DFT results

9R-BaRuO3 in R-3m, -3.6% uniaxial strain along [11-20] by DFT (LDA) => volume 12.9 Å3/atom; vs experimental value: unstrained BaRuO3 (R-3m): volume = 13.78 Å³/atom (diffraction)
CaCu2GeTe4 in #121 by DFT (LDA) => formation energy -0.35 eV atom⁻¹